According to DFT-LDA, ZrSi3C2Ge2 (space group P3m1) (remark: doubtful: it includes the strain energy of another functional's geometry) has a heat of formation of 0.12 eV/atom. At the MACE-MPA-0+D3(BJ) (machine-learned potential) level, Sn₉Si₇ (space group #8) (biaxial ε∥ = +1.2%, (001) plane) shows a total energy per atom referenced to zero strain of 1.741 meV/atom and a mean in-plane normal stress in the tension-positive convention of 0.839 GPa. According to PBE+U, MnFeNiO4 (space group Imma) has a unit cell dimension a of 6.004 Å, a lattice parameter b of 6.118 Å and a unit-cell parameter c of 8.212 Å. According to DFT-LDA, MoRuSe2Te2 (space group P2/m) (at 1 GPa) has an average volume per atom of 21.1 Å^3/atom. At the DFT (PBE) level, Si₉Ge₃N₁₆ (space group #1) shows a bulk elastic modulus of 205 GPa. According to DFT (PBE), Cu₆SbAsS₈ (space group #6) (biaxial ε∥ = -1.2%, (100) plane) has a maximum first-shell bond length around copper of 2.318 Å and a strain perpendicular to the (100) plane of 0.738 %. When La2NiO4 (P42/ncm) is measured, the ordered moment is 1.7 μB (for Ni, roughly). According to HSEsol, La2NiO4 (space group Fmmm) has a highest spin magnetic moment among all atomic sites of 1.592 Bohr magnetons. According to DFT (PBEsol), In7AlAs3Sb5 (space group P3m1) has a heat of formation of -0.09 eV/atom. According to DFT (PBE), ZrTiO4 (space group Pc) (remark: doubtful) has an effective mass of electrons of 2.01 m0. At the PET-OMat-S (machine-learned potential) level, Pt₂GeSi (space group #51) (biaxial ε∥ = +1.5%, (001) plane) shows a total energy per atom referenced to zero strain of 4.936 meV/atom and a mean in-plane normal stress in the tension-positive convention of 3.303 GPa. At the DFT (PBE) level, W3TaS4Se4 (space group P3m1) shows a density of states N(E) averaged over approximately EF ± 0.4 eV of 0.193 states/eV per atom. According to DFT (PBEsol), Tl₂TeCl₆ (space group #225) has a computed electronic band gap of 2.19 eV. At the MACE-MPA-0 (machine-learned potential) level, MgLaYO₄ (space group #107) (remark: without LO-TO splitting) shows a highest Γ-point phonon frequency of 732 cm⁻¹. At the DFT (PBE) level, cubic K₂SnBr₆ shows a computed electronic band gap of 0.96 eV. At the r2SCAN meta-GGA level, Mg₂Cd₄Se₃Te₃ (space group #156) (-2.4% axial strain in the [112̄0] direction) (remark: doubtful: the differences between the cells may be largely numerical noise or rounding) shows an effective mass of electrons of 0.14 m0. At the DFT (PBE) level, Ti₇NbC₄ (space group #160) shows a computed electronic band gap of 0.00 eV.